Formula & Symmetry & Case & Theory & Remark & Result & experiment \\
\hline
PdPb2 & I4/mcm & (101) surface, 6.7 Å film & DFT-PBEsol & - & mean density of states in a window of roughly ±0.2 eV centred on EF 0.764 states/eV per atom & - \\
Ti3CN2 & P-3m1 & - & r2SCAN+rVV10 & - & mean density of states in a window of roughly ±0.4 eV centred on EF 0.334 states/eV per atom & - \\
NbTaCN & Pmm2 & - & r2SCAN+SOC & - & mean density of states in a window of roughly ±0.4 eV centred on EF 0.497 states/eV per atom & - \\
alpha-trilithium hexahydroaluminate & - & germanium-for-aluminum substitution (GeAl) (site 2 of 2), substitution level 1/4 & mBJ & - & theoretical largest energy gap near the Fermi level 3.127 eV; theoretical electronic gap between occupied and empty levels 0.378 eV & - \\
Na3Au & Fm-3m & - & DFT-PBE & - & ΔHf -0.2 eV atom⁻¹ & - \\
Ga2In2S3Se & P3m1 & neutral indium monovacancy (VIn) (next to 1 Ga and 3 Se), calculated in a cell of 32 atoms & vdW-DF-cx & doubtful: the moment doesn't fit the electron count, so bands are partly filled on this k-mesh & total spin moment per cell 0.682 Bohr magnetons; largest atomic spin magnetic moment 0.201 Bohr magnetons & - \\
WSSe & R3m & sheet, 1 layer & SCAN & doubtful & E_vac − E_VBM 6.0 eV & - \\
Cu2Sb-type manganese aluminum germanide & P4/nmm & (100) surface, thickness t = 7.7 Å & DFT-PBEsol & - & work function φ 4.6 eV & - \\
InSb2Se4Br & C2/m & 2D sheet, number of layers: 1 & PBE+D3(BJ) & - & ΔHf -0.3 eV atom⁻¹ & - \\
palladium diarsenide & Pa-3 & neutral palladium monovacancy (VPd), arsenic-rich, 24 atoms/cell & DFT-PBE & - & formation energy E_f 2.3 eV & - \\
GaBAsSb & R3m & - & DFT-PBEsol & - & lattice parameter a 3.843 Å; c-axis length 19.10 Å; calculated density 5.653 g/cm3; mean nearest-neighbor separation 2.223 Å; shortest interatomic distance d_min 2.077 Å & - \\
common salt & - & (110) surface, thickness t = 10.0 Å & DFT (r2SCAN) & - & theoretical smallest direct gap 5.038 eV & bulk NaCl (Fm-3m): band gap = 8.97 eV \\
CuAl & R-3m & neutral aluminum monovacancy (VAl), aluminum-rich, 32 atoms/cell & DFT-PBEsol & doubtful: it includes the strain energy of another functional's geometry & formation energy E_f 1.4 eV & - \\
GaAlCu2S4 & I-4 & - & rev-vdW-DF2 & - & E_mix (ref. CuAlS2 and CuGaS2, both I-42d) 1.452 meV per atom & - \\
BiNa3O4 & I-42m & (100) surface, thickness t = 13.1 Å & DFT (r2SCAN) & - & theoretical smallest direct gap 1.181 eV & bulk BiNa3O4 (monoclinic, P2/c): band gap = 2.61 eV (powder) \\
YKS2 & R-3m & (11-20) surface, thickness t = 8.1 Å & DFT-PBE & - & E_surf 0.6 J/m² & - \\
Mg2NaKF6 & P4/mmm & oxygen-for-fluorine substitution (OF) (2-fold site), 8.33% O doping & DFT-PBEsol & - & total spin moment per cell 1 Bohr magnetons; largest atomic spin magnetic moment 0.748 Bohr magnetons & - \\
LuSe & - & (110) film, about 10 Å thick, with Sc for the outermost Lu & DFT-PBEsol & - & work function φ 3.1 eV & - \\
chalcopyrite ZnGeP2 & I-42d & (110) surface, 3.9 Å film & DFT-PBE & - & CBM depth below vacuum 4.4 eV & ZnGeP2 (I-42d): electron affinity = 3.58 eV \\
Al2SeS & P-6m2 & chlorine-for-sulfur substitution (ClS), substitution level 1/18 & HSEsol & - & theoretical largest energy gap near the Fermi level 1.428 eV; theoretical electronic gap between occupied and empty levels 0.065 eV; total spin moment per cell 1 Bohr magnetons; largest atomic spin magnetic moment 0.006 Bohr magnetons & - \\
Ge2Si3C5 & R3m & neutral carbon monovacancy (VC) (site 2 of 5), calculated in a cell of 40 atoms & DFT (LDA) & - & theoretical largest energy gap near the Fermi level 0.311 eV; theoretical electronic gap between occupied and empty levels 0.311 eV & - \\
titanium(IV) oxide-II & - & neutral lithium interstitial defect (Li_i), calculated in a cell of 24 atoms & DFT (r2SCAN) & - & greatest distance moved by any host atom 0.174 Å & - \\
rhombohedral elemental antimony & - & - & DFT-PBEsol & - & lattice parameter a 4.324 Å; c-axis length 11.04 Å; calculated density 6.785 g/cm3; mean nearest-neighbor separation 2.933 Å; shortest interatomic distance d_min 2.933 Å & a = 4.31, c = 11.279 Å (powder, 298 K), density = 6.69 g/cm³ (hexagonal, 293 K) \\
Fe & Fm-3m & (111) surface, 11.8 Å film & PET-MAD-S 1.6 (machine-learned potential) & - & E_surf 2.9 J/m² & Fe (phase not stated): mean surface energy = 1.915 J/m² (at high temperature, zero creep) \\